Task: estimate the PBE result for CsCl-type ScAl (biaxial ε∥ = +1.2%, (001) plane).
Answer: atomic volume 19.4 Å^3/atom

Task: estimate the PET-OMat-S (machine-learned potential) result for theta-Al2Cu (space group I4/mcm) (+1% biaxial strain in the (001) plane).
Answer: atomic volume 15.0 Å^3/atom
Experimentally, unstrained Al2Cu (I4/mcm) has a volume of 14.96 Å³/atom (diffraction).

Task: estimate the PET-OMat-S (machine-learned potential) result for KSn2BiF2 (space group #187) (at 2 GPa).
Answer: atomic volume 21.9 Å^3/atom

Q: What does LDA give for Hf2S2SeTe (space group #8)?
A: The atomic volume is 23.3 Å^3/atom.

Task: estimate the BLYP result for B2 cobalt monoaluminide (at 2.5 GPa).
Answer: atomic volume 11.9 Å^3/atom

Q: What does PBEsol give for Tl3Cl2Br (space group P-6m2)?
A: The atomic volume is 32.4 Å^3/atom.

Q: What does PBEsol give for MoAg (space group #67)?
A: The atomic volume is 16.0 Å^3/atom.

Task: estimate the BLYP result for NaAs (space group #123).
Answer: atomic volume 22.1 Å^3/atom

Task: estimate the PET-OMAD-S (machine-learned potential) result for Bi4Sb (space group I4/mmm).
Answer: atomic volume 29.1 Å^3/atom

Task: estimate the PBE result for Au2PbP2 (space group #63) (biaxial ε∥ = -1.5%, (010) plane).
Answer: atomic volume 21.2 Å^3/atom
As measured, unstrained Au2PbP2 (Cmcm) has a volume of 20.64 Å³/atom (diffraction).

Q: What does r2SCAN give for Al4ZrC4 (space group #164) (-1% uniaxial strain parallel to [1-100])?
A: The atomic volume is 11.7 Å^3/atom.

Q: What does LDA give for Si3C (space group #160) (-4.5% uniaxial strain parallel to [1-100])?
A: The atomic volume is 13.5 Å^3/atom.